With PBEsol, we obtain for CoNiSi4 [P4/mmm] (+2% biaxial strain in the (001) plane) a density of electronic states g(E) within roughly 0.2 eV on either side of the Fermi level of 0.188 states/eV per atom, a strain energy E_s of 7.367 meV/atom and an avg. in-plane stress (+ = tension) of 4.347 GPa. Calculations on ZnSiN2 [R3m, no. 160] (+1.5% (0001) biaxial strain) with MACE-MPA-0 (machine-learned potential) yield a strain energy E_s of 5.450 meV/atom and an avg. in-plane stress (+ = tension) of 5.243 GPa. With PBEsol, we obtain for La2MnHfO6 [P4/mmm, no. 123] a density of electronic states g(E) within roughly 0.2 eV on either side of the Fermi level of 0.388 states/eV per atom, a spin polarization P close to the Fermi level of -50.99 % and a largest local spin magnetic moment μ_spin of 2.579 μB. With PBE0@PBE, we obtain for SnSi7C8 [P3m1, no. 156] a theoretical band gap of 2.35 eV. With PBEsol, we obtain for LiAgGa2 [Fm-3m, no. 225] (at the lattice parameters of LiPdGa2) a density of electronic states g(E) within roughly 0.2 eV on either side of the Fermi level of 0.257 states/eV per atom and a mean Fermi velocity ⟨v_F⟩ of 11.36 10⁵ m/s. Calculations on GaVO4 [Cmmm, no. 65] with PBEsol yield a directional harmonic mean hole mass ⟨1/m_h*⟩⁻¹ of 1.767 m0. With PBE, we obtain for RbAgAu6S4 [Cm, no. 8] (uniaxially strained by +2% along [010]) a d_max from Ag to its first coordination shell of 2.858 Å and an average transverse strain of -0.481 %. With PBE, we obtain for a 2D sheet of C (in-plane uniaxial ε = -1%, ⊥ shortest lattice translation) (remark: doubtful: the k-mesh, or the interpolation on it, may be too coarse) a strain energy E_s of 2.349 meV/atom and a uniaxial membrane stress (negative in compression) of -3.214 N/m. Calculations on InAlP2 [P-4m2] (-1.5% biaxial strain in the (001) plane) with GW (G₀W₀@PBE) yield a theoretical band gap of 2.11 eV. Experimentally, Al0.5In0.5P (alloy, F-43m) has a smallest direct gap of 2.69 eV (film, 5 K). With PBE, we obtain for Mo5Ag [P2/m] (-2% uniaxial strain along [001]) an average volume per atom of 16.0 Å3/atom. Calculations on Si3CO8 [C2, no. 5] (-0.75% (001) biaxial strain) with PBEsol yield an electron effective mass m* of 0.52 m0. Calculations on MgCd4ZnTe6 [Cm, no. 8] (+1% (001) biaxial strain) with LDA yield a directional harmonic mean hole mass ⟨1/m_h*⟩⁻¹ of 0.166 m0. With TPSS, we obtain for ZrTi3Nb2N6 [P4/mmm] (remark: doubtful: it includes the strain energy of another functional's geometry) a formation energy from the elements of -1.55 eV/atom. Calculations on ZnSiO3 [C2/m] (+3% uniaxial strain along [010]) with HSE06@PBE yield a theoretical E_g (direct) of 4.543 eV. Calculations on TaSiC2 [R3m, no. 160] with PBE yield a density of electronic states g(E) within roughly 0.2 eV on either side of the Fermi level of 0.389 states/eV per atom and a mean Fermi velocity ⟨v_F⟩ of 3.620 10⁵ m/s. Calculations on TaZn2 [Fd-3m, no. 227] (at the lattice parameters of HfZn2) with r2SCAN+SOC yield a bulk modulus K of 104 GPa. With r2SCAN, we obtain for InSb [R-3m, no. 166] a density of electronic states g(E) within roughly 0.2 eV on either side of the Fermi level of 0.530 states/eV per atom and a mean Fermi velocity ⟨v_F⟩ of 12.66 10⁵ m/s. Calculations on Ge2SnSiO8 [Immm, no. 71] (-1.6% (010) biaxial strain) with PBE0@PBE yield a theoretical E_g (direct) of 4.924 eV. Calculations on MgZn5O6 [P31m, no. 157] with PBE yield a theoretical band gap of 1.12 eV. With PBE+D3(BJ), we obtain for W2MoS3Se3 [Cm, no. 8] (+0.75% (001) biaxial strain) a lattice parameter along the a axis of 16.84 Å, a unit-cell edge length b of 3.241 Å, a unit-cell parameter c of 6.478 Å, a calculated density of 7.808 g/cm3, an average nearest-neighbor distance ⟨d_NN⟩ of 2.451 Å and a shortest S–neighbor distance in the first coordination shell of 2.408 Å. With PBE, we obtain for Ba2Bi2O5 [P21/c] a formation energy from the elements of -1.94 eV/atom. With SevenNet-0 (machine-learned potential), we obtain for SnGeSi6 [P-42m, no. 111] an average volume per atom of 22.1 Å3/atom. Calculations on LiCd7 [P-6m2] with LDA yield an average volume per atom of 19.0 Å3/atom. With PBEsol, we obtain for rock-salt TaN a Voigt-Reuss-Hill Poisson ratio ν_VRH of 0.340, a longitudinal sound velocity v_l (polycrystalline) of 5.871 km s⁻¹, a polycrystalline shear wave velocity of 2.891 km s⁻¹ and a Debye temperature derived from elastic moduli of 441.3 K. With PET-MAD-S 1.6 (machine-learned potential), we obtain for Sc2AlGaN4 [P4/mmm, no. 123] a formation energy from the elements of -1.41 eV/atom. With PBEsol, we obtain for a 2D sheet of GeS (biaxially strained in plane by +3%) a valence band maximum below the vacuum level of 5.23 eV. Calculations on TiNb2CN2 [I4mm] with PET-OMat-S (machine-learned potential) (remark: without LO-TO splitting) yield a highest phonon wavenumber at q = 0 (without LO–TO splitting) of 606 cm^-1. Calculations on ZrTa2W3C6 [Cm] (-0.8% uniaxial strain along [010]) with PBE yield a d_max from C to its first coordination shell of 2.376 Å and an average transverse strain of 0.257 %. Calculations on Hf2Ti3N5 [R-3m, no. 166] with MACE-MPA-0 (machine-learned potential) yield an average volume per atom of 10.4 Å3/atom. With HSEsol, we obtain for ZrTa2SnS8 [P2, no. 3] a theoretical band gap of 0.00 eV. With SevenNet-0 (machine-learned potential), we obtain for WMn3Co4P4 [Pm] (+0.75% biaxial strain in the (100) plane) a strain energy E_s of 0.755 meV/atom and an avg. in-plane stress (+ = tension) of 1.396 GPa. Calculations on Mg2Cd3Te5 [R3m] (-2% uniaxial strain along [0001]) with PBEsol yield an electron effective mass m* of 0.10 m0.